PET-OMAD-S (machine-learned potential) run on K3AuGe4 (Pmmn), (100) surface, 9.9 Å film finished: surface formation energy = 0.31 J m⁻²
PET-OMAD-S (machine-learned potential) run on GaAl₄In₃As₈ (No. 38) finished: formation energy from the elements = -0.32 eV/atom
HSEsol run on Cu2O (Pn-3m), (111) surface, 4.9 Å film finished: calculated bandgap energy = 2.04 eV [experimental value: bulk Cu2O (Pn-3m): band gap 2.17 eV]
LDA run on Ba2SrTi3O9 (P4mm), neutral O vacancy (site 6 of 6), 30-atom cell finished: mean outward relaxation of the nearest neighbours around the defect = 0.173 Å, maximum host-atom displacement = 0.215 Å
PBE+D3 run on Al₃P₂As(112̄0) surface (No. 156), 7.8 Å film (remark: doubtful: it includes the strain energy of another functional's geometry) finished: surface formation energy = 1.04 J m⁻²
PET-OMat-S (machine-learned potential) run on Li (No. 229), substitutional Zr, 1 in 54 finished: ΔE_sub = 1.74 eV
r2SCAN run on MgH₂O₂, Cd atom occupying a Mg lattice site in a sheet, 1 in 7 (remark: doubtful: it includes the strain energy of another functional's geometry) finished: ΔE_sub = 3.96 eV
PBEsol run on AlSnN2H (P-6m2), neutral Sn-on-Al antisite, 30-atom cell finished: mean outward relaxation of the nearest neighbours around the defect = 0.148 Å, maximum host-atom displacement = 0.152 Å
BLYP run on InSc₂YN₄ (No. 160) finished: calculated maximum bandgap in the neighbourhood of the Fermi energy = 0.828 eV, calculated energy of the lowest unoccupied state relative to the highest occupied state = 0.828 eV
PET-OMat-S+D3(BJ) (machine-learned potential) run on HgCd₂STe₂(010) surface (No. 44), 6.7 Å film finished: surface formation energy = 0.38 J m⁻²
PBE run on TiCo7Al6 (P4/mmm), Ge substituting for Al (next to 8 Co), 8.33% Ge finished: unit cell dimension a = 2.895 Å, unit-cell edge length c = 19.85 Å, ⟨d⟩ from the doped site to its 8 NNs = 2.470 Å, ΔV_atom/V_atom = 0.332 %
r2SCAN run on herzenbergite (SnS), Sb atom occupying a Sn lattice site, 1 in 16 finished: calculated maximum bandgap in the neighbourhood of the Fermi energy = 0.762 eV, calculated energy of the lowest unoccupied state relative to the highest occupied state = 0.000 eV [experimental value: undoped SnS (Pnma): band gap 1.01 eV (powder, diffuse reflectance spectroscopy)]
MACE-MPA-0 (machine-learned potential) run on PbCaBa₂O (No. 123) finished: formation energy from the elements = -1.42 eV/atom
r2SCAN run on insoluble anhydrite (CaSO₄), (100) surface, 7.0 Å film finished: conduction band minimum below the vacuum level = 1.34 eV
HSE06@PBE run on ilmenite SnMgO₃(0001) surface, 9.4 Å film finished: conduction band minimum below the vacuum level = 2.74 eV
PBEsol run on NbTaVC₃(010) surface (No. 44), 4.4 Å film finished: work function φ = 3.58 eV